Q: What does HSE06+D3(BJ) give for BaS2O6 (space group R3, No. 146)?
A: The volume is 19.4 Å³/atom.

Task: estimate the HSE03 result for LiCd2GaS4 (space group I-42m, No. 121).
Answer: elastic Debye temperature 271.2 K

Q: What does r2SCAN meta-GGA give for Ti6PdIn (space group Pm-3, No. 200)?
A: The bulk modulus is 129 GPa.

Task: estimate the DFT (PBEsol) result for ZnHg2SSe2 (space group Cmc2_1, No. 36).
Answer: lowest optical phonon at the zone centre (negative if imaginary) 25.01 cm⁻¹, mean lattice thermal conductivity at 300 K 1.133 W/(m K) and mean lattice thermal conductivity at 300 K with a single isotope of each element 1.139 W/(m K)

Task: estimate the HSE12s+SOC result for Ti2SbS (space group R3m, No. 160).
Answer: density of states within about 0.2 eV of the Fermi level 0.485 states/eV per atom and mean Fermi velocity 4.804 10⁵ m/s

Task: estimate the r2SCAN meta-GGA result for InVO4-V (ε_biax = +0.75% in the (100) plane).
Answer: static permittivity 29.7

Task: estimate the PBE0 result for BSi2As (space group I-42d) (+1.5% biaxial strain in the (001) plane, other dimensions held).
Answer: theoretical band gap 1.30 eV

Task: estimate the r2SCAN+rVV10 result for Hg2MnZnS2Se2 (space group P1) (-1.5% biaxial strain in the (001) plane).
Answer: largest spin moment on one atom 4.326 μB

Task: estimate the r2SCAN meta-GGA result for Sr2Cu (space group I4/mcm, No. 140).
Answer: density of states within about 0.2 eV of the Fermi level 0.791 states/eV per atom, Drude plasma energy (mean over directions) 3.595 eV, Drude plasma energy (in the basal plane) 3.537 eV, Drude plasma energy (along c) 3.709 eV, resistivity times mean free path, ρλ (mean over directions) 19.28 10⁻¹⁶ Ω m² and resistivity times mean free path, ρλ (in the basal plane) 19.86 10⁻¹⁶ Ω m²

Task: estimate the PBEsol+U result for Au2SiS3 (space group Cmc2_1, No. 36).
Answer: theoretical smallest direct gap 1.446 eV

Q: What does PET-OMAD-S (machine-learned potential) give for La7YSe12 (space group C2, No. 5)?
A: The volume is 33.7 Å³/atom.

Task: estimate the DFT-LDA result for Ru2Rh4InGa5 (space group I4/mmm) (remark: doubtful: it includes the strain energy of another functional's geometry).
Answer: energy of mixing from RuRh2Ga3 and RuRh2In3 in the P4/mmm structure 23.74 meV/atom

Task: estimate the HSE06 hybrid DFT result for ZnGa4P4S (space group R3m, No. 160) (remark: doubtful: it includes the strain energy of another functional's geometry).
Answer: energy of formation -0.60 eV/atom

Q: What does r2SCAN meta-GGA give for CaAgAs (space group P6_3mc, No. 186)?
A: The volume is 22.2 Å³/atom.
In experiments on CaAgAs (P-62m), the volume is 21.32 Å³/atom (diffraction).

Task: estimate the DFT (PBEsol) result for Ti2CuAg3 (space group P-6m2).
Answer: energy of formation 0.03 eV/atom

Q: What does HISS give for Ca2Co3Au (space group R-3m, No. 166) (remark: doubtful)?
A: The volume is 19.6 Å³/atom.

Task: estimate the HISS result for BaGa2Sb (space group P4mm, No. 99).
Answer: volume 30.0 Å³/atom

Task: estimate the HSE06+D3 result for BFCl2 (space group Cmcm, No. 63) (remark: without LO-TO splitting).
Answer: top optical phonon 1282 cm-1

Q: What does r2SCAN meta-GGA give for TiAuZn (space group P6_3/mmc, No. 194)?
A: The phonon-limited resistivity at 300 K is 33.2 μΩ cm.

Q: What does DFT-LDA give for Nb8Cu3Ag (space group I4mm, No. 107)?
A: The density of states within about 0.4 eV of the Fermi level is 0.796 states/eV per atom.

Q: What does r2SCAN+rVV10 give for ordered Hf0.5Ti0.5Se0.75S1.25 (space group P1, No. 1)?
A: The mean distance from Se to its 3 nearest neighbours is 2.601 Å.

Task: estimate the r2SCAN meta-GGA result for SrO2 (space group Cmcm) (+1.5% uniaxial strain along [001]) (remark: without LO-TO splitting).
Answer: top optical phonon 891 cm-1
Experiment gives unstrained SrO2 (I4/mmm) a highest zone-centre phonon of 865 cm⁻¹ (powder, Raman).

Task: estimate the DFT-LDA result for 2H-ScCuO2 (under uniaxial strain of -2% in the [1-100] direction).
Answer: energy relative to the unstrained cell 2.921 meV/atom and uniaxial stress, positive in tension -3.818 GPa

Task: estimate the OFR2 result for Ti3Au (space group I4/mmm, No. 139).
Answer: volume 16.4 Å³/atom
When Ti3Au (Pm-3m) is measured, the volume is 17.83 Å³/atom (diffraction).

Task: estimate the DFT (PBEsol) result for SnGe (space group R-3m).
Answer: density of states within about 0.2 eV of the Fermi level 0.182 states/eV per atom and mean Fermi velocity 5.400 10⁵ m/s

Q: What does HSE06 hybrid DFT give for VMn3 (space group Pm-3m)?
A: The volume is 11.0 Å³/atom.

Q: What does HSE06 hybrid DFT give for MnNi5 (space group Cmmm, No. 65)?
A: The net moment is 1.33 μB/atom.

Task: estimate the OFR2 result for ordered Ba3In0.5Ga0.5O5 (space group I-42m, No. 121).
Answer: density of states within about 0.4 eV of the Fermi level 1.096 states/eV per atom

Q: What does rVV10 give for TiSnTaS6 (space group P3m1, No. 156)?
A: The lowest optical phonon at the zone centre (negative if imaginary) is 22.95 cm⁻¹.

Task: estimate the DFT (PBEsol) result for SrPdAg4 (space group P-6m2, No. 187) (ε_biax = -2% in the (10-10) plane).
Answer: lowest optical phonon at the zone centre (negative if imaginary) 55.85 cm⁻¹

Q: What does PET-MAD-S 1.6 (machine-learned potential) give for ordered AgGaS0.5Te1.5 (space group C2, No. 5)?
A: The bulk modulus is 45 GPa.

Task: estimate the r2SCAN meta-GGA result for B-Ta2O5 (ε_biax = -1% in the (001) plane).
Answer: lattice constant a 12.69 Å, lattice constant b 4.818 Å, lattice constant c 5.577 Å, density 8.861 g/cm³, mean distance to the nearest neighbour 1.885 Å and shortest distance from O to its first shell of neighbours 1.834 Å
Measurements on Ta2O5 (C2/c) find a = 12.785, b = 4.854, c = 5.528 Å (X-ray powder diffraction, on the paper's own axes). Measurements on unstrained Ta2O5 (rhombic) find a density of 8.2 g/cm³.